HSE06 predicts that N8Si5Sr2 (space group Pmn21) has a theoretical band gap of 4.49 eV. Experiment gives it an optical gap of 4.68 eV (at an unstated temperature, by diffuse reflection, on a powder).
r2SCAN predicts that Al6Cu3Ni (space group P3m1) has a ρ_calc of 4.79 g/cm^3, a decomposition energy ΔEd (compound minus competing phases) of 12 meV atom⁻¹, a cohesive energy Ec of 4.12 eV/atom and a Fermi-level density of states of 0.26 per eV per atom.
band alignment (HSE06, as a correction to r²SCAN) gives the (121) orthorhombic GaLaO3 surface (space group Pnma) a HSE06 conduction band offset relative to GaN of 1.18 eV, a HSE06 valence band offset (hole barrier) from GaN of 1.07 eV and a lower of the electron and hole barriers from GaN (HSE06, most stable facet) of 1.07 eV.
the study of a magnetic slab (r²SCAN) gives AlCoMn2 (space group F-43m) a surface enhancement of the magnetic moment of the most magnetic element of 0.63 Bohr magnetons.
HSE06 gives AlN2Sc3 (space group P63/mmc) a ρ_calc of 3.63 g/cm^3 and a decomposition energy ΔEd (compound minus competing phases) of 46 meV atom⁻¹.
r²SCAN+rVV10 predicts that CCr2Si2Th (space group P4/mmm) has a V/N of 14.4 Å³/atom.
r2SCAN predicts that NbW5 (space group Cmmm) has a V/N of 16.2 Å³/atom.
HSE06 predicts that GaPO4 (space group C2221) has a V/N of 14.9 Å³/atom. Measurements on it find a volume of 13.89 Å³/atom (diffraction).
r2SCAN predicts that the (201) LaO4Y surface (space group Cm) has a surface energy σ of 0.91 J/m².
r²SCAN+rVV10 gives Sc4SiTe3 (space group R-3m) a shear modulus G of 42 GPa and a tensile modulus of 105 GPa.
r²SCAN+rVV10 gives Pt2S3 (space group R-3m) an incompressibility of 59 GPa.
r²SCAN+rVV10 gives Ag7Ba8CuF8Te8 (space group I-4m2) a V/N of 24.3 Å³/atom.